We ran rev-vdW-DF2 on Ge2RhSe2Te2 [C2/m] and found that its calculated density is 6.457 g/cm3, its avg. NN distance rNN is 2.525 Å, its lattice parameter a is 11.50 Å, its lattice constant b is 3.831 Å, its unit-cell edge length c is 8.619 Å and its conventional-cell β is 116.4 °. When Cl1 Cs2 I3 Sr1 [Immm] (in the unit cell of Cs2CaClI3) is calculated with r2SCAN, the computed lowest direct bandgap is 4.739 eV. When Al2 Ga3 N4 P1 [R3m] is calculated with PET-OMAD-S (machine-learned potential), the ΔHf is -0.74 eV atom⁻¹. When N5 Ti4 [C2/m] (in the unit cell of Zr4N5) is calculated with r2SCAN, the electronic DOS in a window of about ±0.2 eV centered on the Fermi energy is 0.353 states/eV per atom. When Al1 Lu1 Se4 Zn1 [I-4] is calculated with BEEF-vdW, the frequency of the lowest Γ-point optical mode (negative values denote imaginary frequencies) is 61.76 cm⁻¹. When C1 O2 [Fm-3m] is calculated with RPA@r2SCAN, the energy relative to the P42/mnm phase is 3791 meV per atom. When C12H4I4Se2S4 [P-1] is calculated with rVV10 (remark: doubtful: the cell isn't fully relaxed), the ΔHf is 0.16 eV atom⁻¹. We ran r2SCAN+D4 on C2H5F6N2As [P2_1/c] and found that its cell volume per atom is 10.2 A^3/atom. We ran rVV10 on C10 Cl8 [P2_1/c] (remark: without LO-TO splitting) and found that its ω_max(Γ) is 1494 cm⁻¹. We ran PET-OMat-S (machine-learned potential) on N5 Ta2 W3 [Amm2] and found that its B0 is 350 GPa. When As1 Au1 S1 [Pca2_1] (-1.5% (001) biaxial strain) is calculated with MS-PBEl, the computed band gap is 0.53 eV. We ran PET-MAD-S 1.6 (machine-learned potential) on B6 N1 P5 [Pmm2] (-3% (001) biaxial strain) and found that its strain energy Es is 25.77 meV per atom and its ⟨σ∥⟩ (tension positive) is -13.43 GPa. We ran PET-OMAD-S (machine-learned potential) on Au1 Ga1 Se2 [R-3m] and found that its B0 is 60 GPa. We ran r2SCAN on Mg1 Nb1 O6 Sr2 [C2/m] (+3% (001) biaxial strain) and found that its electronic DOS in a window of about ±0.2 eV centered on the Fermi energy is 0.638 states/eV per atom, its strain energy Es is 16.93 meV per atom and its ⟨σ∥⟩ (tension positive) is 7.065 GPa. We ran optB88-vdW on C1 Cr1 N2 Ta2 [I4/mmm] and found that its electronic DOS in a window of about ±0.2 eV centered on the Fermi energy is 0.364 states/eV per atom, its spin polarization P close to the Fermi level is 2.37 % and its highest spin magnetic moment among all atomic sites is 1.705 μB. We ran OFR2 on K2NiF4-type Ba2ZrO4 (uniaxial [001] strain of +3%) and found that its cell volume per atom is 16.9 A^3/atom. In the lab, unstrained Ba2ZrO4 (I4/mmm) shows a volume of 17.16 Å³/atom (diffraction).